{"formula": "MgAgScSe3", "sg": "Cm, #8", "case": "fixed MgAgGaSe3 cell", "xc": "HSE06", "calculated minimum direct band gap [eV]": 2.753}
{"formula": "Nb2GaC MAX phase", "case": "-1% [0001] uniaxial strain", "xc": "PET-OMAD-S (machine-learned potential)", "volume [Å³ per atom]": 14}
{"formula": "FeRhPt4", "sg": "Amm2", "xc": "PBEsol", "formation energy per atom [eV per atom]": -0.1}
{"formula": "MgPbP2", "sg": "I-42d, #122", "case": "+0.8% [001] uniaxial strain", "xc": "GAM", "conduction-band effective mass [m_e]": 0.10}
{"formula": "AgCrP2S6", "sg": "P2/c", "xc": "r²SCAN+rVV10", "remark": "not the ground state", "lattice constant a [Å]": 6.761, "length of lattice vector b [Å]": 10.56, "unit-cell edge length c [Å]": 5.914, "volumetric mass density [g cm⁻³]": 3.389, "average nearest-neighbour interatomic distance [Å]": 2.121, "angle between the a and c axes of the conventional cell [deg]": 106.0, "experiment": "a = 6.747, b = 10.633, c = 5.886 Å (single crystal, 300 K, single-crystal X-ray diffraction, on the paper's own axes)"}
{"formula": "LaSrO2Br", "sg": "I4mm, #107", "xc": "SevenNet-l3i5+D3(BJ) (machine-learned potential)", "Hill shear modulus [GPa]": 11.86, "aggregate Young's modulus Y (VRH) [GPa]": 32.40, "C11 [GPa]": 99.29, "C12 [GPa]": 31.74, "C13 [GPa]": 16.99, "C33 [GPa]": 53.81}
{"formula": "Ta2Ir5Co", "sg": "Amm2", "case": "-1% biaxial strain in the (001) plane", "xc": "r2SCAN", "density of states within about 0.2 eV of the Fermi energy [states/eV per atom]": 0.439, "strain energy [meV atom⁻¹]": 6.335, "mean in-plane stress σ∥ (positive = tensile) [GPa]": -7.013}
{"formula": "URuIn5", "sg": "P4/mmm", "xc": "r2SCAN", "remark": "not the ground state", "density of states within about 0.2 eV of the Fermi energy [states/eV per atom]": 0.785, "spin polarization around the Fermi energy [%]": 46.57, "largest atomic spin magnetic moment [μB]": 2.606}
{"formula": "RuAg2O2F4", "sg": "C2/m", "case": "-3% biaxial strain in the (010) plane", "xc": "r2SCAN", "volume [Å³ per atom]": 14}
{"formula": "C10H10Cl4N2Pt", "sg": "C2/m", "case": "at 3 GPa", "xc": "r²SCAN+rVV10", "calculated electronic band gap [eV]": 1.1}
{"formula": "SrCu2S2", "sg": "I4/mmm, #139", "xc": "PBEsol+D3", "Debye temperature ΘD from the average sound velocity [K]": 323.8}
{"formula": "ordered Cd0.2Hg0.6Mg0.2Te", "sg": "R3m, #160", "case": "P = 1.5 GPa", "xc": "HSE06", "calculated minimum direct band gap [eV]": 0.631}
{"formula": "perovskite YScO3", "case": "-3% [001] uniaxial strain", "xc": "HSE12s", "calculated minimum direct band gap [eV]": 6.808, "median optical transition energy [eV]": 10.81}
{"formula": "B19 VPt", "case": "+1.2% [100] uniaxial strain", "xc": "r2SCAN", "volume [Å³ per atom]": 14, "experiment": "unstrained VPt (P4/mmm): volume 14.08 Å³/atom (diffraction)"}
{"formula": "CoAgAu5", "sg": "R3m, #160", "xc": "EAM (force field)", "C44 [GPa]": 28.68, "isotropic Poisson ratio (VRH)": 0.400, "speed of sound (longitudinal, polycrystalline) [km/s]": 3.472, "transverse elastic wave velocity in the polycrystal [km/s]": 1.418, "Debye temperature ΘD from the average sound velocity [K]": 189.1}
{"formula": "RuCoNiAl3", "sg": "P3m1, #156", "xc": "SevenNet-l3i5 (machine-learned potential)", "volume [Å³ per atom]": 12}
{"formula": "CaLaCu2Pb2", "sg": "P-3m1", "xc": "r2SCAN", "volume [Å³ per atom]": 25}
{"formula": "ordered Cs1.5Rb1.5Bi", "sg": "P3m1, #156", "xc": "HSE06", "formation energy per atom [eV per atom]": -0.4}
{"formula": "La2Ag3Au", "sg": "Pmm2", "xc": "r2SCAN", "volume [Å³ per atom]": 25}
{"formula": "Zr4AlSiC2", "sg": "P-6m2", "xc": "r2SCAN", "volume [Å³ per atom]": 17}
{"formula": "CaCoSb2", "sg": "P4/nmm, #129", "case": "P = 6 GPa", "xc": "PBEsol", "remark": "doubtful: differences from other cells or methods may come from unequal k-meshes, smearings or other settings", "magnetocrystalline anisotropy energy (positive for an easy axis) [meV atom⁻¹]": 0.012, "uniaxial magnetocrystalline anisotropy constant Ku (positive for easy axis) [MJ/m³]": 0.097}
{"formula": "Fe3Sn", "sg": "Pm-3n, #223", "xc": "PET-OMat-S (machine-learned potential)", "K0 [GPa]": 116}
{"formula": "MgIrLi2", "sg": "P4/mmm, #123", "xc": "LDA", "remark": "doubtful: it includes the strain energy of another functional's geometry", "ΔE relative to I4/mmm [meV atom⁻¹]": 25.10}
{"formula": "BaSrCeFeO6", "sg": "F-43m", "xc": "PBEsol+SOC", "magnetic moment per atom [μB per atom]": 0.2}
{"formula": "La2Hf2O5Se2", "sg": "I4/mmm, #139", "case": "+1.5% equibiaxial strain in (001)", "xc": "r2SCAN", "out-of-plane strain ε⊥ for the (001) orientation [%]": -1.502}
{"formula": "InSbTe2", "sg": "R3m, #160", "xc": "HSE06", "remark": "doubtful: it includes the strain energy of another functional's geometry", "formation energy per atom [eV per atom]": -0.2}
{"formula": "anti-Ruddlesden-Popper Sr4Sb2O", "xc": "MACE-MPA-0 (machine-learned potential)", "formation energy per atom [eV per atom]": -1.6}
{"formula": "Co3CuAl3", "sg": "R3m, #160", "case": "+3% [0001] uniaxial strain", "xc": "LDA", "magnetic moment per atom [μB per atom]": 0.3}
{"formula": "ordered Cd0.8Hg0.2S0.4Te0.6", "sg": "Cm, #8", "xc": "r2SCAN", "direction-averaged hole mass mh (harmonic mean) [m_e]": 0.192}
{"formula": "ZrPt5Ag2", "sg": "I4/mmm", "xc": "r2SCAN", "volume [Å³ per atom]": 16}
{"formula": "ScWF6", "sg": "Fm-3m, #225", "xc": "mBEEF", "density of states within about 0.2 eV of the Fermi energy [states/eV per atom]": 1.498}
{"formula": "Li3MgCr2Pd18", "sg": "I4mm", "xc": "r²SCAN+rVV10", "remark": "not the ground state", "density of states within about 0.4 eV of the Fermi energy [states/eV per atom]": 0.949, "spin polarization around the Fermi energy [%]": 23.23, "largest atomic spin magnetic moment [μB]": 3.435}